* HfMo2Se6 [P-3m1]: LDA density of states within about 0.2 eV of the Fermi level 0.383 states/eV per atom
* ordered PdSe1.5S0.5 [P21], +1% uniaxial deformation along [010]: LDA (remark: doubtful) density of states within about 0.4 eV of the Fermi level 0.274 states/eV per atom
* YCuOS [Pmm2]: GGA-PBEsol energy of formation -1.77 eV/atom
* YNbO4 [Cmmm]: HSE06@PBE calculated band gap 4.29 eV; vs lab value: YNbO4 (monoclinic fergusonite, C2/c): band gap = 4.55 eV (powder, UV-vis diffuse reflectance)